Calculated properties

Formula & Symmetry & System & Theory & Result & observed \\
\hline
Ta3W3Al2 & R32 & - & PET-OMAD-S (machine-learned potential) & K$_{0}$ 205 GPa & - \\
ZnGeN2 & P3m1 & C substituting for N (next to 1 Ge and 3 Zn), 1 in 18 & PBE & ΔE$_{sub}$ 2.6 eV & - \\
PtPdTe$_{4}$ (platinum palladium telluride) & P$\bar{3}$m1 & Se$_{Te}$ (next to 3 Pt), 1 in 16 & PET-OMAD-S (machine-learned potential) & ΔE$_{sub}$ 0.1 eV & - \\
IrNiSi$_{2}$ (iridium nickel silicide) & Pmn2$_{1}$ & (100) facet, 5.2 Å film & r2SCAN & electronic density of states near the Fermi level (within about 0.2 eV) 0.412 states/eV per atom & - \\
intermetallic PtNi$_{2}$Al$_{3}$ & Cmmm & - & SCAN & electronic density of states near the Fermi level (within about 0.4 eV) 0.380 states/eV per atom & - \\
B$_{3}$P$_{2}$N & Cmc2$_{1}$ & - & PBE & heat of formation -0.4 eV/atom & - \\
LuRuB$_{4}$ (lutetium ruthenium boride) & Pbam & - & MACE-MPA-0 (machine-learned potential) & atomic volume 10 Å3/atom & - \\
intermetallic PtCu & R$\bar{3}$m & (10$\bar{1}$1) facet, 6.9 Å film & PBE & work function φ 5.3 eV & - \\
Cd2SeTe & R3m & neutral Se-on-Te antisite, 28-atom cell & GLLB-SC & theoretical largest eigenvalue gap in the neighborhood of the Fermi level 0.897 eV; theoretical HOMO-LUMO energy gap ΔE$_{HL}$ 0.897 eV & - \\
MoSeTe & P6$_{3}$mc & - & HSEsol & theoretical VBM–CBM gap 1.1 eV & - \\
CuTe$_{2}$Cl & P2$_{1}$/c & two-dimensional (2D) nanosheet, 1 layer & PBE+D4 & conduction band minimum below the vacuum level 4.1 eV & - \\
Ga4As3Bi & Pmm2 & Si substituting for As (site 1 of 2), 16.7% Si & PW91 & electronic density of states near the Fermi level (within about 0.4 eV) 0.152 states/eV per atom & - \\
CsFeS$_{2}$ (cesium iron sulfide) & Imm2 & O$_{i}$ (q = 0), 32-atom cell & r2SCAN & max. displacement of host atoms 0.284 Å & - \\
LaYAl$_{2}$O$_{6}$ (lanthanum yttrium aluminum oxide) & R32 & Cd$_{Al}$, 1 in 8 & LDA & net spin magnetisation per cell 1 Bohr magnetons & - \\
WO3 & P4/nmm & - & RPBE & atomic volume 15 Å3/atom & volume 13.83 Å³/atom (diffraction) \\
Al$_{6}$As$_{4}$SbP & Cm & (010) facet, 18.4 Å film & HSE06@PBE & ionization potential 5.6 eV & - \\